First-principles data

1. chlorine azide [No. 36]: HSE06+D3 theoretical bandgap energy 3.9 eV
2. GaPt₂Zr₂Sb [No. 122], +2.4% uniaxial strain along [110]: PBEsol theoretical bandgap energy 1.0 eV
3. CsCl-type CoTi, +2.25% shear strain between [001] and [110]: HSE06 theoretical bandgap energy 0.0 eV [expt.: unstrained CoTi (Pm-3m): band gap = 0 eV (a metal, no gap)]
4. HgCa₂NSb [No. 123]: HSE12 theoretical bandgap energy 0.0 eV
5. Al₂InNiAu₂Ti₃ [No. 38], on the lattice of Ti3Ir2NiInAl2: HSE06 theoretical bandgap energy 0.0 eV
6. Al₃CuNiPt [No. 156], -1.2% uniaxial strain along [1-100]: HSE06 theoretical bandgap energy 0.0 eV
7. In₅As₄Sb [No. 160], at 2 GPa: GAM theoretical bandgap energy 0.0 eV
8. InRh₂Zn [No. 225]: PBEsol+DMFT theoretical bandgap energy 0.0 eV
9. CdLiNaO₂ [No. 156], +3% biaxial strain in the (11-20) plane: r2SCANh theoretical bandgap energy 2.1 eV
10. YCdRbF₆ [No. 149]: DSH theoretical bandgap energy 11.5 eV
11. Pt₂SnS₂Te₄ [No. 12]: HISS+SOC theoretical bandgap energy 0.0 eV
12. LuGeBi [No. 63]: HSEsol theoretical bandgap energy 0.0 eV
13. HgCdMg₂Se₄ [No. 82]: HISS+SOC theoretical bandgap energy 2.3 eV
14. ZnSe [R3m]: optB86b-vdW theoretical bandgap energy 1.2 eV [expt.: ZnSe (F-43m): band gap = 2.67 eV (300 K, direct)]
15. LaLuO3 [Pnma], +1% uniaxial strain along [100]: HSE06 theoretical bandgap energy 6.3 eV [expt.: unstrained LaLuO3 (perovskite, Pnma): optical gap = 5.6 eV]
16. Zn2GeTe4 [I-42m], +1.5% uniaxial strain along [100]: mTASK theoretical bandgap energy 1.5 eV
17. mercury telluride [No. 216], +0.5% biaxial strain in the (110) plane: HSE06 theoretical bandgap energy 0.0 eV [expt.: unstrained HgTe (F-43m): band gap = 0 eV (a semimetal, at an unstated temperature)]
18. Sc3AlN4 [I4/mmm], -0.5% biaxial strain in the (001) plane: HSEsol theoretical bandgap energy 1.3 eV
19. vanadium disilicide [No. 70]: vdW-DF2 theoretical bandgap energy 0.0 eV [expt.: VSi2 (P6222): band gap = 0 eV (a metal, no gap)]
20. Nb4AlSiC2 [P-6m2]: HISS+SOC theoretical bandgap energy 0.0 eV
21. 3R-WS2 [R3m], +2.25% shear strain between [11-20] and [0001]: DD-RSH-CAM theoretical bandgap energy 1.8 eV [expt.: unstrained WS2 (3R, R3m): optical gap = 2.07 eV]
22. Al₂In₃As₅ [No. 119]: TASK theoretical bandgap energy 1.5 eV
23. RbHS [P21/m]: MN15-L theoretical bandgap energy 3.2 eV
24. GaAg₃La₂ [No. 8]: HSE06 theoretical bandgap energy 0.0 eV